First-principles data

## Ir₃W in Pm3̄m
MACE-MPA-0 (machine-learned potential) results
remark: without LO-TO splitting
highest-frequency Γ mode without LO–TO splitting: 161 cm-1

## LaNi₂ScSn₂ in P3̄m1, 3 GPa
OFR2 results
calculated E_gap: 0.00 eV

## Al₃InSe₄ in P6₃mc
rVV10 results
incompressibility: 30 GPa

## CaMgAsN3 in P21
PBEsol results
E_form: -0.65 eV per atom

## In2Ga2Sb3As in P3m1
PBEsol results
DOS within ~0.2 eV of EF: 0.082 states/eV per atom
G_VRH: 23.71 GPa
Hill Young's modulus EH: 61.06 GPa
elastic stiffness c11: 78.68 GPa
elastic stiffness c12: 34.59 GPa
elastic stiffness c13: 25.66 GPa

## SrCu2O2 in I41/amd, +1% biaxial strain in the (001) plane
PBEsol results
minimum optical phonon frequency ω_min at the Γ point (imaginary modes negative): 54.85 cm-1
isotropic average of the lattice thermal conductivity tensor at 300 K: 1.926 W m⁻¹ K⁻¹
in-plane (⊥ c) lattice thermal conductivity at 300 K: 1.776 W m⁻¹ K⁻¹
lattice thermal conductivity in the c direction at 300 K: 2.225 W m⁻¹ K⁻¹
average lattice thermal conductivity of the isotopically pure crystal at 300 K: 1.932 W m⁻¹ K⁻¹

## BrCl₃Li₃Na in Pm3̄m
r2SCAN results
calculated E_gap: 6.45 eV

## CuIr₂Y₂ in Immm, under uniaxial strain of -4.5% in the [010] direction
r2SCAN results
remark: without LO-TO splitting
highest-frequency Γ mode without LO–TO splitting: 212 cm-1

## Zr2AuAl3 in R-3m
PET-OMat-S (machine-learned potential) results
G_VRH: 80.45 GPa
Hill Young's modulus EH: 197.0 GPa
elastic stiffness c11: 223.6 GPa
elastic stiffness c12: 52.25 GPa
elastic stiffness c13: 72.51 GPa
elastic stiffness c33: 233.5 GPa

## S₄TeZn₅ in R3m, 1.5 GPa
r2SCAN+SOC results
mean atomic volume: 20.8 Å3/atom

## AuHf₂Rh in P4/mmm
WC results
remark: doubtful: it includes the strain energy of another functional's geometry
E_form: -0.65 eV per atom

## IrO₄W in I4₁md
PBEsol results
DOS within ~0.4 eV of EF: 0.341 states/eV per atom
degree of spin polarisation around EF: 31.19 %
G_VRH: 80.51 GPa
Hill Young's modulus EH: 220.1 GPa
ω_max(Γ) of the simulation cell: 736.5 cm-1
highest spin magnetic moment among all atomic sites: 0.509 μB

## 2H-NbSe₂, (0001) biaxial strain, ε = +1.5%
HSE06+D3(BJ) results
mean atomic volume: 21.0 Å3/atom
experimental value: unstrained NbSe2 (P63/mmc): volume = 21.44 Å³/atom (diffraction)

## HfS₈Ti₂Zr in P3m1, under uniaxial strain of -3% in the [112̄0] direction
LDA results
mean atomic volume: 18.7 Å3/atom

## rhombohedral InSe
r2SCAN+D3(BJ) results
mean atomic volume: 29.6 Å3/atom

## B2 AlFe
PBEsol results
mean atomic volume: 11.5 Å3/atom
experimental value: volume = 12.32 Å³/atom (diffraction)

## Hf₂Se₆Ti in C2/m
r2SCAN+rVV10 results
remark: doubtful: the gap is so narrow that the bands may be inverted
direction-averaged hole mass mh (harmonic mean): 0.220 m_0

## AlGaIn₃N₅ in Cm, 4 GPa
vdW-DF3-opt2 results
calculated smallest direct gap: 0.495 eV

## Al₂Ir₂La in I4/mmm
PBEsol results
resistivity ρ at 300 K: 19.4 μΩ·cm

## CuPbRhTi in F4̄3m
PBEsol results
minimum optical phonon frequency ω_min at the Γ point (imaginary modes negative): 100.5 cm-1

## LiMgP in P6₃mc
PBEsol results
E_form: -0.67 eV per atom

## Ga2PSb in P3m1, +1% uniaxial strain along [1-100]
PBEsol results
DOS within ~0.2 eV of EF: 0.054 states/eV per atom
E(ε) − E(0): 0.715 meV/atom
σ_uniaxial (tensile > 0): 0.941 GPa

## Al₂InN₅Sc₂ in C2/m, (001) biaxial strain, ε = -1%
HSE06 results
calculated smallest direct gap: 3.265 eV

## Cd4SSeTe2 in R3m, -0.5% biaxial strain in the (0001) plane
HSE06 results
mean atomic volume: 30.9 Å3/atom